First-principles data

PdNiGe2(010) (P21/m), 7.0 Å thick film | DFT-PBEsol | E_vac − E_F: 4.60 eV
LaScAl2O6 (Imm2), neutral scandium vacancy, 40-atom host supercell | DFT-r2SCAN | average outward breathing displacement of the defect's nearest neighbours: 0.240 Å | largest displacement of a host atom: 0.328 Å
orthorhombic tridymite (silicon(IV) oxide) (C2221) | DFT-PBE | lattice parameter a: 5.042 Å | b-axis length: 8.897 Å | unit cell dimension c: 8.397 Å | density: 2.119 g/cm^3 | mean nearest-neighbor separation: 1.620 Å | shortest interatomic distance: 1.616 Å [measured: a = 5.034, b = 8.755, c = 8.212 Å (diffraction, on the paper's own axes), density = 2.26 g/cm³ (α-tridymite, natural mineral)]
M'-type yttrium orthotantalate(010), 16.6 Å thick film | HSE06@PBE | theoretical energy band gap: 6.04 eV [measured: YTaO4 (P2/c): optical gap = 5.1 eV (at an unstated temperature, from absorption and luminescence, on a powder)]
Pt4NiSi5 (P3m1), gold incorporated on the platinum sublattice (site 2 of 4), 1-in-12 replacement | DFT-PBE | lattice parameter a: 3.800 Å | unit cell dimension c: 12.89 Å | average distance from the dopant site to its 8 nearest neighbors: 2.645 Å | ΔV/V (per-atom volumes): 0.763 %
BiSbTe3 (R3m) | DFT-HSE06 | theoretical minimum direct band gap: 0.315 eV
zirconium orthogermanate (ZrGeO4) (I41/a), (001) slab, 10.7 Å thick film | PBE0@PBE | E_vac − E_CBM: 2.88 eV
ferroelectric sodium nitrite(110), 6.1 Å thick film | HSE06@PBE | theoretical minimum direct band gap: 4.733 eV [measured: bulk NaNO2 (Imm2): optical gap = 3.14 eV (293 K)]
Pd3AgCu2Sn2 (Pm) | DFT-PBE | lattice parameter a: 5.018 Å | b-axis length: 4.557 Å | unit cell dimension c: 5.720 Å | density: 10.05 g/cm^3 | mean nearest-neighbor separation: 2.747 Å | β angle of the conventional unit cell: 90.04 deg
TiW2 (C2/m) | DFT (LDA) | mean density of states in a window of roughly ±0.2 eV centred on E_F: 0.902 states/eV per atom
Sc4InN5 (Immm), (010) surface, 4.6 Å film | SevenNet-0+D3(BJ) (machine-learned potential) | specific surface energy: 1.44 J m⁻²
Ta3Ge2Si4 (C2) | PW91 (remark: doubtful: it includes the strain energy of another functional's geometry) | formation energy per atom: -0.33 eV/atom
3R-moly disulfide, 2D form, 3-layer-thick film | PBE0@PBE (remark: doubtful) | E_vac − E_CBM: 3.69 eV [measured: MoS2 (P63/mmc): electron affinity = 4 eV]
NbWTe4 (Cm) | PBE+D3(BJ) | mean density of states in a window of roughly ±0.2 eV centred on E_F: 0.515 states/eV per atom
In5P3Sb2 (R3m) | DFT-PBEsol | formation energy per atom: -0.10 eV/atom
B20 NiSi (P213) | DFT (LDA) (remark: doubtful: it includes the strain energy of another functional's geometry) | formation energy per atom: -0.47 eV/atom [measured: NiSi (Pnma): formation enthalpy = -89.6 kJ/mol (298 K)]
scandium orthotantalate (ScTaO4) (Cmc21) | DFT-PBE (remark: doubtful) | orientationally averaged effective hole mass (harmonic average): 1.488 m_0
Ag2NiSn(100) (P4/nmm), 8.4 Å thick film | DFT-PBE (remark: doubtful) | mean density of states in a window of roughly ±0.2 eV centred on E_F: 0.395 states/eV per atom
Ti4Fe8Sn3C (Pm-3m) | DFT (LDA) | Hill-averaged shear modulus G_H: 89.36 GPa | isotropic Young's modulus in the Voigt–Reuss–Hill (VRH) scheme: 237.7 GPa | maximum phonon frequency at Γ (simulation cell): 340.9 1/cm | isotropic Poisson ratio (VRH): 0.330 | isotropic aggregate V_P: 6.357 km/s | polycrystalline transverse sound velocity: 3.203 km/s
InAlO3 (P63/mmc), neutral indium vacancy, 30-atom host supercell | HSE03 | theoretical largest energy gap near the Fermi level: 2.723 eV | theoretical electronic gap between occupied and empty levels: 0.160 eV | total spin moment per cell: 3 Bohr magnetons | largest on-site spin moment: 0.324 Bohr magnetons
Sc6GaAlC2 (P4/mmm), neutral Sc vacancy (site 1 of 3), 30-atom cell, from the pure elements | DFT-PBEsol | formation energy: 4.58 eV
Pt2GeSi(100) (Pmn21), 3.6 Å thick film | DFT-PBEsol | mean density of states in a window of roughly ±0.2 eV centred on E_F: 0.531 states/eV per atom
Sc2AlN3(10-10) (P-3m1), 5.4 Å thick film | DFT-PBE | specific surface energy: 2.41 J m⁻²
nickelic oxide (Ni2O3) (R-3c) | DFT-r2SCAN (remark: doubtful: it includes the strain energy of another functional's geometry) | formation energy per atom: -1.06 eV/atom [measured: Ni2O3 (phase not stated): formation enthalpy = -489.5 kJ/mol]